Q: What does SevenNet-0 (machine-learned potential) give for PbZrCaSrO6 [R3]?
A: The shear modulus (VRH average) is 53.93 GPa, the aggregate Young's modulus Y (VRH) is 140.0 GPa, the single-crystal elastic constant C11 is 213.3 GPa, the single-crystal elastic constant C12 is 102.5 GPa, the single-crystal elastic constant C13 is 74.42 GPa and the single-crystal elastic constant C33 is 142.2 GPa.

Task: estimate the HSE result for Tl6Si5 [R-3c].
Answer: formation energy from the elements 0.54 eV/atom

Q: What does r²SCAN+SOC give for TiTaN2 [Cmc2_1]?
A: The V/N is 10.2 Å³ per atom.

Q: What does DD-r²SCANH give for NbCaNO2 [P4mm]?
A: The calculated minimum vertical band gap is 3.915 eV.

Task: estimate the r²SCAN+D3(BJ) result for VClBr3 [Pmn2_1] (at 1 GPa).
Answer: net spin moment 0.20 μB/atom

Task: estimate the r²SCAN result for ordered Mg0.25Cd0.75Se [C2/m].
Answer: lowest q = 0 optical phonon frequency ν_opt (minus sign if imaginary) 42.92 1/cm

Task: estimate the r²SCAN result for Hg2Li2PSb [R3m] (remark: without LO-TO splitting).
Answer: top zone-centre optical mode 294 1/cm

Task: estimate the HSE result for Ba2GeSe4 [P2_1/m].
Answer: calculated minimum vertical band gap 2.425 eV

As measured, MgTe (P63mc) has a volume of 32.42 Å³/atom (diffraction).
Q: What does DFT-LDA give for MgTe [P-3m1]?
A: The V/N is 31.3 Å³ per atom.

Q: What does SOGGA give for AlWS4 [Cmmm]?
A: The formation energy from the elements is -0.56 eV/atom.

Q: What does rSCAN give for Sc2SbTe [P-6m2]?
A: The formation energy from the elements is -1.27 eV/atom.

Task: estimate the GGA-PBEsol result for MgLiKTe2 [P3m1].
Answer: bulk modulus K 23 GPa

Task: estimate the PET-OMat-S (machine-learned potential) result for Zn2CdMg2Se5 [R3m].
Answer: V/N 26.2 Å³ per atom

As measured, unstrained CdO (Fm-3m) has an optical gap of 2.5 eV (direct).
Q: What does HSE06+D3(BJ) give for CdO [P3_221] (on the lattice of HgO) (remark: doubtful)?
A: The calculated band gap E_g is 0.32 eV.

Task: estimate the HSE result for Si3P4 [Fd-3m].
Answer: highest phonon frequency at q = 0 for the cell used in the calculation 475.8 1/cm

Q: What does r²SCAN give for SnLaMg [I4/mmm]?
A: The single-crystal elastic constant C33 is 109.0 GPa, the single-crystal elastic constant C44 is 27.75 GPa, the Poisson's ratio (Hill) is 0.227, the polycrystalline longitudinal elastic wave velocity v_l is 4.323 km s⁻¹, the aggregate shear-wave velocity V_S is 2.569 km s⁻¹ and the Debye temperature from elastic constants is 276.0 K.